First-principles data

crystal & space group & theory & remark & result & experiment \\
\hline
Nd5Bi4Te & I4/m & r2SCAN+rVV10 & 4f levels left out & calculated electronic band gap 0.00 eV & - \\
AlFe$_{2}$Dy & P-3m1 & r²SCAN & 4f moments left out & net spin moment 1.07 Bohr magnetons per atom & - \\
In$_{3}$Gd & Pm-3m & PBEsol & - & highest spin polarisation of the phonon-limited conductivity along any direction 0.00 %; magnitude of the mean spin polarization P of the phonon-limited conductivity 0.00 %; electrical resistivity due to phonon scattering at room temperature along the least resistive direction 13.75 micro-ohm cm & - \\
CFTSe & I-42m & r²SCAN & - & ΔH$_{f}$ -0.36 eV/atom & formation enthalpy = -254 kJ/mol, or -0.329 eV/atom (298.15 K, calorimetry of direct synthesis from the elements) \\